Ca2SbNbTe6 (P-3m1, No. 164) by PBEsol → average volume per atom 34 Å3/atom
TaMo3Se8, two-dimensional structure by r2SCAN+rVV10 → N(E) within ~0.2 eV of E_F 0.357 states/eV per atom
Ga7AlN8 (P-4m2, No. 115) by PBEsol (remark: without LO-TO splitting) → highest-frequency Γ mode without LO–TO splitting 770 1/cm
trigonal platinum dibismuthide (P31m, No. 157) by PW91 → N(E) within ~0.2 eV of E_F 0.422 states/eV per atom
LaPb3 (Pm-3m, No. 221), on the lattice of LaIn3 by PBE → K_0 76 GPa
Ba2YGaS5 (Cmc21), -0.5% biaxial strain in the (010) plane by PBEsol → E(ε) − E(0) 0.308 meV atom⁻¹, half-trace of the in-plane stress tensor (compression negative) -0.375 GPa
Ni3Sb (Pmmn) by PBE → a-axis lattice constant 4.284 angstrom, unit-cell parameter b 5.332 angstrom, lattice constant c 4.545 angstrom, crystal density 9.528 g/cm3, mean nearest-neighbour distance 2.591 angstrom, d_min(Ni–first shell) 2.585 angstrom; vs experiment: a = 4.301, b = 5.35, c = 4.526 Å (diffraction, on the paper's own axes)
Pd3Au3Sn2 (Pmm2, No. 25), at 12 GPa by r2SCAN → N(E) within ~0.2 eV of E_F 0.336 states/eV per atom
LiCo6P4 (P-6m2), -3% biaxial strain in the (11-20) plane, other dimensions held by PBE → mean nearest-neighbour distance 2.203 angstrom, d_min(Co–first shell) 2.115 angstrom, longest Co–neighbour distance in the first coordination sphere 2.590 angstrom
B3NPAs (Cm, No. 8) by GFN1-xTB (tight binding) → average volume per atom 10 Å3/atom
L12 PdAu3 (Pm-3m), -1.5% uniaxial strain along [001] by PBEsol → crystal density 17.74 g/cm3, mean nearest-neighbour distance 2.837 angstrom, d_min(Pd–first shell) 2.837 angstrom, longest Pd–neighbour distance in the first coordination sphere 2.868 angstrom, mean transverse strain ε_trans 0.690 %
MgCd3Sn2O6 (P3m1, No. 156) by SevenNet-l3i5 (machine-learned potential) → average volume per atom 17 Å3/atom
copper silver selenide (AgCuSe) (Cmcm, No. 63), +3.6% shear strain between [001] and [100] by PBEsol0 → computed minimum direct energy gap 1.304 eV
CdMg3S2Se2 (P3m1) by PBE → formation energy per atom -1.2 eV atom⁻¹
Li2Pt (P6/mmm) by PBE → N(E) within ~0.2 eV of E_F 0.235 states/eV per atom, mean Fermi velocity ⟨v_F⟩ 8.041 10⁵ m/s
ZrSi3 (I4/mmm) by PET-MAD-S 1.6 (machine-learned potential) → lowest optical-branch frequency at the BZ center (negative for an imaginary mode) 66.06 1/cm
AgFeCo4O8 (R3m, No. 160) by PBE+U → average volume per atom 10 Å3/atom
NiFe2 (Fm-3m, No. 225) by LAK → average volume per atom 15 Å3/atom
PdAu4Cu3Sn4 (C2/m, No. 12), -1.2% uniaxial strain along [001] by r2SCAN → computed E_g 0.0 eV
double perovskite Ba2MgWO6 (Fm-3m), -3% uniaxial strain along [001] by PBE → lowest optical-branch frequency at the BZ center (negative for an imaginary mode) 104.0 1/cm, relative permittivity ε_r (electronic contribution, averaged over directions) 4.518, n_∞ (orientational average) 2.126, extraordinary minus ordinary refractive index -0.009
chromium tantalate (CrTaO4) (Cmcm, No. 63) by SevenNet-0 (machine-learned potential) → average volume per atom 13 Å3/atom
TaNbS8 (P422) by PBE → crystal density 4.623 g/cm3, mean nearest-neighbour distance 2.277 angstrom, a-axis lattice constant 5.549 angstrom, lattice constant c 6.187 angstrom, mean bond length between the S site and its 5 nearest neighbours 2.626 angstrom
α-quartz germania by PBEsol (remark: doubtful) → mean nearest-neighbour distance 1.752 angstrom
SnGeSi2O8 (P3), +0.8% biaxial strain in the (0001) plane by PBE+D3 → computed minimum direct energy gap 3.294 eV
WMoSe4, two-dimensional structure, +3% biaxial strain in its plane by MACE-MPA-0 (machine-learned potential) (remark: without LO-TO splitting) → highest-frequency Γ mode without LO–TO splitting 307 1/cm
B5N2As3 (Imm2, No. 44) by PET-MAD-S 1.6 (machine-learned potential) → K_0 194 GPa
La4N2S3 (Pnnm, No. 58) by PBE → a-axis lattice constant 6.805 angstrom, unit-cell parameter b 15.59 angstrom, lattice constant c 4.082 angstrom, crystal density 5.213 g/cm3, mean nearest-neighbour distance 2.576 angstrom; vs experiment: a = 6.42, b = 15.814, c = 4.099 Å (single crystal, single-crystal X-ray diffraction, on the paper's own axes)
Zn2GaAl3O8 (Cm, No. 8), -3% uniaxial strain along [001], other dimensions held by SevenNet-l3i5 (machine-learned potential) → E(ε) − E(0) 8.331 meV atom⁻¹, applied uniaxial stress (σ > 0 for tension) -8.837 GPa
GaAlSbBi (P3m1) by PW91 (remark: doubtful) → C44 19.54 GPa, Poisson's ratio (Hill) 0.271, longitudinal sound velocity v_l (polycrystalline) 3.628 km/s, speed of sound (shear waves, polycrystal) 2.034 km/s, Debye temperature from elastic constants 212.2 K
CaMgAgN (F-43m, No. 216), on the lattice of BaMgAgN by PBEsol → mean nearest-neighbour distance 3.000 angstrom, mean bond length between the Ca site and its 8 nearest neighbours 3.000 angstrom
TaAl (R-3m, No. 166) by LAK → N(E) within ~0.2 eV of E_F 0.536 states/eV per atom, mean Fermi velocity ⟨v_F⟩ 5.182 10⁵ m/s
B2NP (R3m, No. 160), -2% biaxial strain in the (0001) plane by LDA → E(ε) − E(0) 11.97 meV atom⁻¹, half-trace of the in-plane stress tensor (compression negative) -11.30 GPa